With GGA-PBEsol, we obtain for Hg2SSe (space group R-3m) an average electron speed at the Fermi level of 6.096 10⁵ m/s.
Calculations on ordered MoSe1.75Te0.25 (space group Pm, monoclinic) (ε_biax = +4.5% in the (001) plane) with SevenNet-0+D3(BJ) (machine-learned potential) yield a cell volume per atom of 21.8 Å³ per atom.
With r²SCAN, we obtain for MoPAs (space group Cmc21) (+3.6% uniaxial strain along [100]) a cell parameter a of 3.318 Å, a b of 11.45 Å, a c of 5.100 Å, a crystallographic density D_x of 6.922 g/cm3, a ⟨d_NN⟩ of 2.359 Å and a minimum first-shell distance around P of 2.287 Å.
With WC, we obtain for GaPO4 (space group I-4, tetragonal) an effective mass of electrons of 0.60 mₑ.
With PBEsol+D3(BJ), we obtain for cinnabar (HgS) (space group P3_221, trigonal) a cell volume per atom of 21.5 Å³ per atom. Experiment gives it a volume of 23.55 Å³/atom (diffraction).
Calculations on HfSiO4 (space group I4_1md, tetragonal) with TPSS yield a calculated E_g of 3.52 eV. Measurements on HfSiO4 (amorphous) find a band gap of 6.0 eV.
With GGA-PBEsol, we obtain for Y2AlInN4 (space group R3m) a bulk modulus K of 183 GPa.
With GGA-PBEsol, we obtain for Cu2GaVSe4 (space group I-4, tetragonal) a maximum atom-resolved spin moment of 1.844 μB.
With r²SCAN, we obtain for Ca2MgCr2O7 (space group Cmc21) a maximum atom-resolved spin moment of 2.080 μB.
With MACE-MPA-0 (machine-learned potential), we obtain for ordered Zn0.5Hg0.5S (space group P3m1, trigonal) a G_H of 20.85 GPa, a VRH-averaged elastic modulus E of 55.72 GPa, an elastic stiffness constant C11 of 81.94 GPa, an elastic stiffness constant C12 of 44.49 GPa, an elastic stiffness constant C13 of 37.29 GPa and an elastic stiffness constant C33 of 110.3 GPa.
Calculations on Ca7La (space group P-6m2, hexagonal) (ε_biax = -2% in the (0001) plane) with r²SCAN yield a cell parameter a of 7.685 Å, a c of 6.434 Å, a crystallographic density D_x of 2.116 g/cm3, a ⟨d_NN⟩ of 3.822 Å, a minimum first-shell distance around La of 3.843 Å and a largest La–ligand distance in the first coordination shell of 3.891 Å.
Calculations on CuAlF4 (space group Cmmm) with SevenNet-l3i5+D3(BJ) (machine-learned potential) yield a cell volume per atom of 11.8 Å³ per atom.
With HSE, we obtain for PbZrS3 (space group Pnma) a calculated E_g of 2.15 eV.
With LDA (VWN), we obtain for ordered CaZr0.5Ti0.5O3 (space group P4/mmm, tetragonal) a calculated E_g of 2.35 eV.
With GGA-PBEsol, we obtain for LaCo2As2 (space group I4/mmm, tetragonal) (ε_biax = -1.5% in the (001) plane) a DOS at the Fermi level of 0.587 states/eV per atom, a spin polarisation near the Fermi level of 11.67 %, a maximum atom-resolved spin moment of 0.704 μB, a strain energy per atom of 2.566 meV/atom and a mean in-plane stress (negative in compression) of -1.314 GPa.
With rev-vdW-DF2, we obtain for Ga2TeSe (space group P63mc) a G_H of 16.19 GPa, a VRH-averaged elastic modulus E of 40.42 GPa, an elastic stiffness constant C11 of 75.97 GPa, an elastic stiffness constant C12 of 18.81 GPa and an elastic stiffness constant C13 of 9.99 GPa.
With GGA-PBE, we obtain for Zr2As3PS12 (space group Pm) (+2.25% shear strain between [001] and [010]) (remark: doubtful) a mean high-frequency relative permittivity of 7.039 and a mean long-wavelength refractive index of 2.653.
Calculations on CsScCl4 (space group P4_2/nmc, tetragonal) (ε_biax = +2% in the (001) plane) with GGA-PBEsol yield a cell parameter a of 7.282 Å, a c of 8.738 Å, a crystallographic density D_x of 2.291 g/cm3, a ⟨d_NN⟩ of 2.524 Å, a minimum first-shell distance around Cl of 2.324 Å and a largest Cl–ligand distance in the first coordination shell of 2.324 Å.
Calculations on SrInGe (space group Pnma, orthorhombic) with GGA-PBE yield a calculated E_g of 0.00 eV.
With GGA-PBEsol, we obtain for SnO2 (space group P4_2/nmc, tetragonal) a crystallographic density D_x of 7.362 g/cm3, a ⟨d_NN⟩ of 2.029 Å, a cell parameter a of 3.552 Å, a c of 5.389 Å and a mean Sn-site bond distance (CN = 4) of 2.029 Å. Experimentally, SnO2 (cassiterite (rutile type), P42/mnm) has a density of 6.8 g/cm³.
With revPBE+D3(BJ), we obtain for ordered SbP1.5As0.5Al (space group Amm2, orthorhombic) (fixed Ga2Al2P3As cell) a calculated E_g of 0.00 eV.
Calculations on Cd2SSe (space group R3m) (R3m order with 50% unlike pairs) with Stillinger-Weber (force field) yield a cell volume per atom of 26.2 Å³ per atom.
With PET-MAD-S 1.6 (machine-learned potential), we obtain for a freestanding sheet of ordered Zr0.5Ti0.5SeTe (both in-plane lattice constants changed by +1.5%) (remark: without LO-TO splitting) a highest-frequency Γ mode without LO–TO splitting of 257 cm⁻¹.
With mBJ, we obtain for MnB2ZrO6 (space group R-3, rhombohedral) a maximum atom-resolved spin moment of 4.691 μB.
Calculations on a freestanding sheet of TiMoTe4 (fixed WMoTe4 cell) with GGA-PBE yield a near-Fermi-level density of states (DOS, window half-width ≈ 0.2 eV) of 0.816 states/eV per atom.
Calculations on ordered InSe0.5S0.5 (space group P-3m1, trigonal) with PBE+D3 (remark: without LO-TO splitting) yield a highest-frequency Γ mode without LO–TO splitting of 271 cm⁻¹.
Calculations on a freestanding sheet of LiAlBr4 (fixed LiAlCl4 cell) with HSE yield a calculated direct band gap of 4.327 eV.
Calculations on BaCl2 (space group Pnma, orthorhombic) (ε_biax = -2.4% in the (001) plane) with GGA-PBEsol yield a strain energy per atom of 5.798 meV/atom and a mean in-plane stress (negative in compression) of -1.342 GPa.
Calculations on wurtzite SiC with LAK (remark: doubtful: it includes the strain energy of another functional's geometry) yield a formation enthalpy of -0.30 eV per atom. Experimentally, SiC (β, F-43m) has a formation enthalpy of -65.27 kJ/mol, or -0.3382 eV/atom (298.15 K).
Calculations on InBNAs (space group P3m1) (at 0.5 GPa) with rev-vdW-DF2 yield a cell volume per atom of 14.7 Å³ per atom.
Calculations on NbO2 (space group P42/mnm) (on the lattice of VO2) with GGA-PBE yield a lowest zone-center optical phonon frequency (negative if imaginary) of -221.3 cm⁻¹.
With r²SCAN, we obtain for Cs2PbGeO4 (space group C2, monoclinic) an effective mass of electrons of 1.21 mₑ.